First-principles data

La2In2Se5S (space group Cm); r2SCAN+D3(BJ); ΔHf -1.42 eV/atom
CSi3 (space group Cm, monoclinic); PET-MAD-S 1.6 (machine-learned potential) (remark: without LO-TO splitting); highest Γ-point phonon frequency 747 cm^-1
Rb4IBr3F4 (space group Amm2); PET-MAD-S 1.6 (machine-learned potential); transverse sound velocity vt of the polycrystalline aggregate 1.498 km/s; Debye characteristic temperature from elastic data 165.4 K
AgScZr2 (space group Pmm2); PBEsol; ΔHf -0.12 eV/atom
Al2AsB2NP2 (space group C2, monoclinic); r2SCAN; atomic volume 13.8 Å³ per atom
Ba2GaSn (space group Amm2, orthorhombic); r2SCAN+D3(BJ) (remark: doubtful: it includes the strain energy of another functional's geometry); ΔHf -0.67 eV/atom
CoIrW2 (space group P4/mmm, tetragonal), in the W2IrRh lattice; r2SCAN; calculated band gap 0.00 eV
KNa2VO4 (space group I-42m), at 2.5 GPa; DD-r2SCANH; calculated band gap 7.67 eV
Si4TiZr (space group C2/m, monoclinic); PBEsol; ΔHf -0.46 eV/atom
AlInO8V2 (space group C2/m, monoclinic); AM05; atomic volume 12.3 Å³ per atom
Y3PdLi2 (space group P4/mmm); HSE06; atomic volume 24.4 Å³ per atom
SnSb2Te4 (space group R-3m), +1.2% biaxial strain in the (0001) plane; BEEF-vdW (remark: without LO-TO splitting); highest Γ-point phonon frequency 152 cm^-1; vs measured: unstrained SnSb2Te4 (rhombohedral septuple-layer, R-3m): highest zone-centre phonon 162.4 cm⁻¹ (single crystal, 300 K, Raman)
Cu5Pd (space group P-62m, hexagonal); LDA; density of states within about 0.2 eV of the Fermi energy 0.340 states/eV per atom
V2O (space group P-3m1); PBEsol+DMFT; maximum long-time d-shell magnetic moment in the paramagnetic phase 0.291 Bohr magnetons; maximum short-time (τ = 0) d-shell moment 1.866 Bohr magnetons; QP mass enhancement 1.485
TlCu2InCl6 (space group R-3); vdW-DF-cx; bulk modulus B 24 GPa
TaBS (space group R-3m); r2SCAN (remark: doubtful: it includes the strain energy of another functional's geometry); ΔHf -1.01 eV/atom
Hf2S6Ti (space group P-3m1, trigonal), under biaxial strain of +2% in the (0001) plane, other dimensions fixed; MACE-MPA-0+D3(BJ) (machine-learned potential) (remark: without LO-TO splitting); highest Γ-point phonon frequency 331 cm^-1
Ba2BiSbO6 (space group R-3), at 2 GPa; PBEsol; εs 29.2
Ag4Al2CuZn (space group Cmmm, orthorhombic); N12; atomic volume 15.6 Å³ per atom
C4HfNb2Ta (space group P2/m, monoclinic); HSEsol; density of states within about 0.2 eV of the Fermi energy 0.262 states/eV per atom
LiAgCaPbBr6 (space group R3); MACE-MPA-0 (machine-learned potential); atomic volume 30.9 Å³ per atom
Zn4S3Se (space group R3m); PBEsol; frequency of the lowest Γ-point optical mode (negative values denote imaginary frequencies) 48.16 cm^-1; mean κ_lat (T = 300 K) 18.11 W/(m K); κL (⊥ c, 300 K) 19.60 W/(m K); isotropic average of the lattice thermal conductivity tensor at room temperature in the absence of isotopic disorder 19.10 W/(m K)
Rb2CsIrCl6 (space group I4/m); LDA; atomic volume 29.3 Å³ per atom
AlN2Ti2V (space group Imm2, orthorhombic); PBEsol (remark: without LO-TO splitting); highest Γ-point phonon frequency 690 cm^-1
CNa (space group Immm, orthorhombic); PET-OMat-S (machine-learned potential); atomic volume 18.1 Å³ per atom; vs measured: volume 18.05 Å³/atom (diffraction)
La4Ag3Zn (space group P4/mmm), at 4 GPa; r2SCAN; ΔV/V0 -6.350 %
Al4Se3SCl4 (space group P3m1); rSCAN; me* 0.34 mₑ
AlGa2Pt9 (space group P-3m1, trigonal); r2SCAN; ρ_calc 17.91 g/cm3; mean nearest-neighbour (NN) spacing 2.749 Å; cell parameter a 5.520 Å; c lattice constant 6.755 Å; average distance from Al to its 12 nearest neighbors 2.752 Å; average distance from Ga to its 12 nearest neighbors 2.762 Å
Co2Ge2Ni (space group P3m1, trigonal); r2SCAN+rVV10; density of states within about 0.2 eV of the Fermi energy 0.807 states/eV per atom
GaIn3N2Sb2 (space group C2/m, monoclinic); r2SCAN; atomic volume 20.2 Å³ per atom
AuPd2Sc2Zn (space group Amm2, orthorhombic); r2SCAN; ΔHf -0.83 eV/atom
Al6As2P3Sb (space group P3m1, trigonal); PBEsol; ΔHf -0.41 eV/atom